Benchmark for Mo15S19 (P63/m)

Volume
- calculated, DFT (r2SCAN): 20.82 Å³/atom
- expt.: 20.46 Å³/atom (diffraction)